Calculated properties

Sc₄C₂AsS (P-6m2, No. 187) by r2SCAN => V/N 15.8 A^3/atom
Ba3Ca4Ag4 (Immm) by r2SCAN => V/N 35.7 A^3/atom
Rb2Mg2InBr7 (I4/mmm) by r2SCAN+rVV10 => V/N 31.4 A^3/atom
PuLi₃Cl₇ (Cm, No. 8) by r2SCAN+rVV10 => V/N 24.0 A^3/atom
Al₃SrSi (I4mm, No. 107) by r2SCAN => V/N 21.2 A^3/atom
Rh₆NiCr₂ (C2/m, No. 12) by r2SCAN => V/N 13.3 A^3/atom
Pt₃I₈ (P4₁2₁2, No. 92) by r2SCAN+rVV10 => V/N 33.1 A^3/atom
Hg₁₁K₃ (Immm, No. 71) by r2SCAN => V/N 29.5 A^3/atom [measured: volume = 27.21 Å³/atom (diffraction)]
Ca2Pt3AuAl4 (P-4m2) by r2SCAN => V/N 19.1 A^3/atom
AuScSr (P4/nmm, No. 129) by r2SCAN => V/N 28.6 A^3/atom
Ca4Se3S (P2/c) by r2SCAN+rVV10 => V/N 25.0 A^3/atom
C₂H₁₀CrN₂O₄ (P2₁2₁2₁, No. 19) by r2SCAN+U+rVV10 => V/N 8.8 A^3/atom [measured: volume = 9.29 Å³/atom (293 K, diffraction)]
V₂GeN (R-3m, No. 166) by r2SCAN => V/N 12.1 A^3/atom
Ce₂AsON (P3m1, No. 156) by r2SCAN => V/N 18.5 A^3/atom
C5H6N2O5 (P-1) by r2SCAN+rVV10 => V/N 8.8 A^3/atom [measured: volume = 9.51 Å³/atom (298 K, diffraction)]
Ga₂AuCa₂ (C2/m, No. 12) by r2SCAN => V/N 23.2 A^3/atom
C₃H₁₁N₁₁O₃ (P-1, No. 2) by r2SCAN+rVV10 => V/N 8.9 A^3/atom [measured: volume = 9.64 Å³/atom (296 K, diffraction)]
CuPt₂Ni (P4/mmm, No. 123) by r2SCAN => V/N 13.3 A^3/atom
Ti2AuIn (Pmmn) by r2SCAN => V/N 18.0 A^3/atom
Co₃Ge (Fm-3m, No. 225) by r2SCAN => V/N 11.3 A^3/atom
Rh₂VTi₃ (P4/mmm, No. 123) by r2SCAN => V/N 14.9 A^3/atom
Mn₉Ti₂Zr (C2/m, No. 12) by r2SCAN => V/N 14.8 A^3/atom
ScHCl₂ (P6₃/mmc, No. 194) by r2SCAN+rVV10 => V/N 16.7 A^3/atom
IrLuSr₃O₆ (R-3c, No. 167) by r2SCAN => V/N 14.1 A^3/atom
TiV2Pd8 (C2/m) by r2SCAN => V/N 14.7 A^3/atom
CuBaLiAs₂ (I-4m2, No. 119) by r2SCAN => V/N 20.6 A^3/atom
RuCsH₂F₈ (C2/m, No. 12) by r2SCAN => V/N 16.5 A^3/atom
MoRh2B4 (Immm) by r2SCAN => V/N 9.3 A^3/atom
BiSn₃In₁₂ (P4/mmm, No. 123) by r2SCAN => V/N 27.2 A^3/atom
NiPb₂TeO₆ (Fm-3m, No. 225) by r2SCAN+U => V/N 12.7 A^3/atom
NpY₆O₁₂ (R-3, No. 148) by r2SCAN+U => V/N 14.0 A^3/atom
Ga₃AgLa₃ (C2/m, No. 12) by r2SCAN => V/N 26.3 A^3/atom